Calculated properties

Crystal  Space group  System  Functional  Remark  Result  measured
Zr2Ti3Al  R-3m  -  GGA-PBEsol  -  volume 18.4 Å³ per atom  -
AgSn  P4/nmm  -  GGA-PBEsol  -  D_calc 8.880 g/cm³; average nearest-neighbor distance ⟨dNN⟩ 2.911 Å; lattice parameter along the a axis 3.181 Å; c lattice constant 8.374 Å; mean bond length between the Sn site and its 12 nearest neighbours 3.232 Å  -
RePt5  Cmmm  -  PET-OMat-S (machine-learned potential)  -  volume 15.5 Å³ per atom  -
TiPd3  I4/mmm  -  r²SCAN  -  formation energy from the elements -0.63 eV/atom  TiPd3 (P63/mmc): formation enthalpy = -0.674 eV per atom
Zr4PdHg  P4/mmm  -  BEEF-vdW  -  wavenumber of the lowest-lying optical phonon at the Brillouin zone centre (negative if imaginary) 67.20 cm^-1  -
SrSb  P63/mmc  -  GGA-PBEsol  -  G_Hill 18.66 GPa; Hill-averaged Young's modulus 47.78 GPa; elastic constant C11 56.74 GPa; elastic constant C12 32.51 GPa; elastic constant C13 19.37 GPa; elastic constant C33 70.16 GPa  -
RbHgBiBr6  P312  -  GGA-PBEsol  -  G_Hill 3.66 GPa; Hill-averaged Young's modulus 9.86 GPa; elastic constant C11 23.28 GPa; elastic constant C12 13.76 GPa; elastic constant C13 8.40 GPa; elastic constant C33 8.65 GPa  -
MgZrZn  P4/nmm  under biaxial strain of +2.4% in the (001) plane  PET-MAD-S 1.6 (machine-learned potential)  without LO-TO splitting  highest phonon wavenumber at q = 0 (without LO–TO splitting) 253 cm^-1  -